Calculated properties

Task: estimate the DFT-PBEsol result for tetragonal MnAu<sub>7</sub> (space group I4/mmm, No. 139).
Answer: crystal density 17.75 g/cm³, ⟨d<sub>NN</sub>⟩ 2.868 angstrom, cell length a 5.768 angstrom, c lattice constant 8.065 angstrom and average distance from the Au site to its 12 nearest neighbors 2.873 angstrom

Q: What does DFT-r2SCAN give for WVIr2 (space group P4/mmm)?
A: The crystal density is 17.99 g/cm³, the ⟨d<sub>NN</sub>⟩ is 2.693 angstrom, the cell length a is 2.750 angstrom, the c lattice constant is 7.557 angstrom and the average distance from the W site to its 12 nearest neighbors is 2.750 angstrom.

Task: estimate the DFT-r2SCAN result for orthorhombic CaYSn<sub>2</sub> (space group Amm2, No. 38).
Answer: crystal density 5.314 g/cm³, ⟨d<sub>NN</sub>⟩ 3.066 angstrom, cell length a 4.277 angstrom, unit cell dimension b 4.657 angstrom, c lattice constant 11.50 angstrom and average distance from the Sn site to its 2 nearest neighbors 2.962 angstrom

Q: What does DFT-r2SCAN give for Mg3Ca (space group I4/mmm)?
A: The crystal density is 1.742 g/cm³, the ⟨d<sub>NN</sub>⟩ is 3.334 angstrom, the cell length a is 4.762 angstrom, the c lattice constant is 19.00 angstrom and the average distance from the Ca site to its 14 nearest neighbors is 3.557 angstrom.

Q: What does DFT-r2SCAN give for BeCdSeTe (space group Pmm2)?
A: The crystal density is 5.355 g/cm³, the ⟨d<sub>NN</sub>⟩ is 2.446 angstrom, the mean interatomic distance between beryllium and its 4 nearest neighbouring atoms is 2.401 angstrom and the mean interatomic distance between cadmium and its 4 nearest neighbouring atoms is 2.716 angstrom.

Q: What does DFT-r2SCAN give for Mg$_{4}$N$_{6}$PTa (space group Cm, No. 8)?
A: The crystal density is 4.514 g/cm³, the ⟨d<sub>NN</sub>⟩ is 1.852 angstrom, the cell length a is 5.760 angstrom, the unit cell dimension b is 9.858 angstrom, the c lattice constant is 5.095 angstrom and the lattice parameter β (conventional cell) is 90.53 degrees.

Task: estimate the r2SCAN+rVV10 result for Zr2TiS5Se (space group Cm).
Answer: crystal density 3.900 g/cm³, ⟨d<sub>NN</sub>⟩ 2.507 angstrom, cell length a 13.27 angstrom, unit cell dimension b 3.616 angstrom, c lattice constant 8.649 angstrom and lattice parameter β (conventional cell) 105.6 degrees

Task: estimate the DFT-PBEsol result for YbCo2 (space group Fd-3m) (+1% biaxial strain in the (001) plane).
Answer: crystal density 11.17 g/cm³, ⟨d<sub>NN</sub>⟩ 2.609 angstrom, shortest center-to-vertex distance in the Yb coordination polyhedron 2.879 angstrom, distance from Yb to its farthest first-shell neighbor 3.040 angstrom and strain along the (001) plane normal -1.259 %

Task: estimate the DFT-r2SCAN result for hexagonal lanthanum nitride (space group P6<sub>3</sub>/mmc, No. 194).
Answer: crystal density 5.900 g/cm³, ⟨d<sub>NN</sub>⟩ 2.481 angstrom, cell length a 4.298 angstrom, c lattice constant 5.381 angstrom and average distance from the La site to its 5 nearest neighbors 2.565 angstrom
Experimentally, LaN (cubic, Fm-3m) has a density of 6.73 g/cm³ (298 K).

Task: estimate the DFT-r2SCAN result for K2BiF6 (space group P-3m1).
Answer: crystal density 4.526 g/cm³, ⟨d<sub>NN</sub>⟩ 2.269 angstrom, cell length a 6.110 angstrom, c lattice constant 4.552 angstrom and mean interatomic distance between potassium and its 12 nearest neighbouring atoms 2.952 angstrom

Q: What does DFT-r2SCAN give for trigonal CsCdSbCl<sub>6</sub> (space group P312, No. 149)?
A: The crystal density is 2.992 g/cm³, the ⟨d<sub>NN</sub>⟩ is 2.743 angstrom, the cell length a is 6.909 angstrom, the c lattice constant is 7.783 angstrom and the average distance from the Cd site to its 6 nearest neighbors is 2.644 angstrom.

Task: estimate the DFT-r2SCAN result for tetragonal Li<sub>2</sub>PbGeS<sub>4</sub> (space group I-42m, No. 121).
Answer: crystal density 4.184 g/cm³, ⟨d<sub>NN</sub>⟩ 2.384 angstrom, cell length a 6.524 angstrom, c lattice constant 7.870 angstrom and average distance from the S site to its 3 nearest neighbors 2.378 angstrom
When it is measured, the density is 4.244 g/cm³ (tetragonal, 173 K, calculated from X-ray cell) and a = 6.522, c = 7.76 Å.

Q: What does DFT-r2SCAN give for cubic perovskite BaCrO<sub>3</sub> (remark: not the ground state)?
A: The crystal density is 6.560 g/cm³, the ⟨d<sub>NN</sub>⟩ is 2.120 angstrom, the cell length a is 3.916 angstrom and the average distance from the Cr site to its 6 nearest neighbors is 1.958 angstrom.

Q: What does DFT-r2SCAN give for In6PSb4As (space group C2)?
A: The crystal density is 5.497 g/cm³, the ⟨d<sub>NN</sub>⟩ is 2.687 angstrom, the cell length a is 6.376 angstrom, the unit cell dimension b is 19.06 angstrom, the c lattice constant is 6.373 angstrom and the lattice parameter β (conventional cell) is 90.02 degrees.

Q: What does DFT-r2SCAN give for orthorhombic SiGe (space group Pmma, No. 51)?
A: The crystal density is 3.920 g/cm³, the ⟨d<sub>NN</sub>⟩ is 2.385 angstrom, the cell length a is 3.922 angstrom, the unit cell dimension b is 3.927 angstrom, the c lattice constant is 5.541 angstrom and the minimum distance from Si to any other atom is 2.368 angstrom.

Task: estimate the DFT-r2SCAN result for rhombohedral In<sub>4</sub>BAs<sub>5</sub> (space group R3m, No. 160).
Answer: crystal density 5.465 g/cm³, ⟨d<sub>NN</sub>⟩ 2.476 angstrom, cell length a 4.161 angstrom, c lattice constant 51.34 angstrom and average distance from the In site to its 4 nearest neighbors 2.604 angstrom

Q: What does DFT-r2SCAN give for rhombohedral Cd<sub>3</sub>Zn<sub>2</sub>Se<sub>2</sub>Te<sub>3</sub> (space group R3m, No. 160)?
A: The crystal density is 5.580 g/cm³, the ⟨d<sub>NN</sub>⟩ is 2.664 angstrom, the cell length a is 4.383 angstrom, the c lattice constant is 54.12 angstrom and the average distance from the Zn site to its 4 nearest neighbors is 2.641 angstrom.

Q: What does DFT-r2SCAN give for tetragonal LaNiIn<sub>3</sub> (space group I-4m2, No. 119)?
A: The crystal density is 7.564 g/cm³, the ⟨d<sub>NN</sub>⟩ is 2.880 angstrom, the cell length a is 4.500 angstrom, the c lattice constant is 11.76 angstrom and the average distance from the In site to its first coordination shell is 2.739 angstrom.

Task: estimate the DFT-HSE06 result for Ca2ScNbO6 (space group Fm-3m).
Answer: crystal density 4.091 g/cm³, ⟨d<sub>NN</sub>⟩ 2.137 angstrom, cell length a 7.989 angstrom and average distance from the Ca site to its 12 nearest neighbors 2.825 angstrom

Task: estimate the DFT-PBEsol result for rhombohedral KAsTe<sub>2</sub> (space group R3m, No. 160).
Answer: crystal density 4.881 g/cm³, ⟨d<sub>NN</sub>⟩ 3.046 angstrom, cell length a 4.212 angstrom, c lattice constant 24.53 angstrom and average distance from the K site to its 6 nearest neighbors 3.498 angstrom

Q: What does DFT-r2SCAN give for tetragonal MgCuZn<sub>2</sub> (space group P4/mmm, No. 123)?
A: The crystal density is 6.201 g/cm³, the ⟨d<sub>NN</sub>⟩ is 2.614 angstrom, the cell length a is 3.099 angstrom, the c lattice constant is 6.095 angstrom and the average distance from the Mg site to its 14 nearest neighbors is 2.919 angstrom.

Q: What does DFT-r2SCAN give for monoclinic MoAl (space group Cm, No. 8)?
A: The crystal density is 6.711 g/cm³, the ⟨d<sub>NN</sub>⟩ is 2.675 angstrom, the cell length a is 9.321 angstrom, the unit cell dimension b is 3.347 angstrom, the c lattice constant is 6.198 angstrom and the lattice parameter β (conventional cell) is 109.3 degrees.

Task: estimate the DFT-r2SCAN result for tetragonal SnGeTe<sub>2</sub> (space group P4/mmm, No. 123).
Answer: crystal density 6.291 g/cm³, ⟨d<sub>NN</sub>⟩ 3.086 angstrom, mean interatomic distance between tin and its 6 nearest neighbouring atoms 3.089 angstrom and mean interatomic distance between germanium and its 6 nearest neighbouring atoms 3.089 angstrom

Task: estimate the DFT-HSE06 result for BiAsO4 (space group I41/a).
Answer: crystal density 7.628 g/cm³, ⟨d<sub>NN</sub>⟩ 1.816 angstrom, cell length a 5.092 angstrom and c lattice constant 11.69 angstrom
In experiments on BiAsO4 (I41/a), the density is 7.64 g/cm³ (tetrarooseveltite, scheelite type, from X-ray cell) and a = 5.08, c = 11.7 Å (tetragonal).